Band gap: theory against experiment

Ruddlesden–Popper Na2La2Ti3O10. Experiment gives 3.5 eV (powder). Calculations give 2.10 eV with DFT (PBEsol), 2.11 eV with DFT (PBE) and 4.12 eV with GW (G0W0@r²SCAN).

EuNiGe3 (I4mm). Experiment gives 0 eV (metallic, no gap). Calculations give 0.00 eV with DFT (r2SCAN), 0.00 eV with hybrid DFT (HSE06) and 0.00 eV with DFT (PBEsol).

NaCl-type LaSb. Measurements give 0 eV (NaCl type, a metal, no gap). Calculations give 0.14 eV with mBJ, 0.00 eV with DFT (r2SCAN) and 0.00 eV with DFT (LDA).

La3Ru8B6 (Fmmm). Experiment gives 0 eV (a metal, no gap). Calculations give 0.00 eV with DFT (r2SCAN), 0.00 eV with DFT (PBE) and 0.00 eV with DFT (PBEsol).